DFT results

Cu3In3Sn2 (P4mm) by LDA (remark: doubtful: it includes the strain energy of another functional's geometry) → formation energy 0.13 eV per atom
As3GaIn2 (P3m1) by MS2 (remark: doubtful: it includes the strain energy of another functional's geometry) → formation energy -0.24 eV per atom
Er7Ge10Tm2V10 (Immm) by PBE → lattice constant a 5.659 Å, lattice constant b 13.54 Å, lattice constant c 14.13 Å
Pd (palladium) (Fm-3m) by PBE → volume 15.5 Å³ per atom; vs experiment: volume 14.75 Å³/atom (diffraction)
zinc-blende gallium arsenide (F-43m) by LAK (remark: without LO-TO splitting) → highest zone-center phonon 260 cm⁻¹; vs experiment: highest zone-centre phonon 268.2 cm⁻¹ (far-infrared ellipsometry)
cubic tungsten trioxide by PET-OMat-S (machine-learned potential) → shear modulus (Hill average) 125.2 GPa, Young's modulus (Hill average) 315.7 GPa, Poisson's ratio (Hill average) 0.261, longitudinal speed of sound in a polycrystal 7.591 km/s, transverse speed of sound in a polycrystal 4.321 km/s, elastic Debye temperature 588.4 K; vs experiment: WO3 (phase not stated): Debye temperature 380 K (1 to 55 K, calorimetric, heat capacity)
WP (tungsten phosphide) (I41md), on the lattice of TaP by PET-OMAD-S (machine-learned potential) (remark: doubtful: differences from other cells or methods may come from unequal k-meshes, smearings or other settings) → shear modulus (Hill average) 77.38 GPa, Young's modulus (Hill average) 201.7 GPa, elastic constant C11 254.9 GPa, elastic constant C12 144.0 GPa, elastic constant C13 125.9 GPa, elastic constant C33 239.4 GPa
As2Co2NiPt (P-62m) by PBE → volume 13.3 Å³ per atom
Li2O2Pd (Immm) by PBEsol → static dielectric constant 11.7
Al9BaCo2 (P6/mmm) by PBE → lattice constant a 7.916 Å, lattice constant c 3.973 Å; vs experiment: a = 7.91, c = 3.94 Å
FePd2Pt (Fm-3m) by PBEsol → lattice constant a 6.120 Å, density 13.44 g/cm³, mean distance to the nearest neighbour 2.650 Å, shortest distance from Fe to its first shell of neighbours 2.650 Å, longest distance from Fe to its first shell of neighbours 2.650 Å
Be3La2Sb4 (P-6m2) by PBEsol → density 5.119 g/cm³, mean distance to the nearest neighbour 2.560 Å, lattice constant a 8.248 Å, lattice constant c 4.360 Å, mean distance from the Sb site to its first shell of neighbours 2.391 Å